According to r2SCAN+SOC, the (110) surface of Y4AuAl3 (space group P4/mmm) (10.1 Å film) has a calculated band-gap energy of 0.00 eV.
According to r²SCAN, double perovskite CrCa₂SbO₆ has a magnetization M of 0.30 μB/atom. Measurements on it find a saturation moment per atom of 0.235 μB (polycrystal, 2 K, magnetization).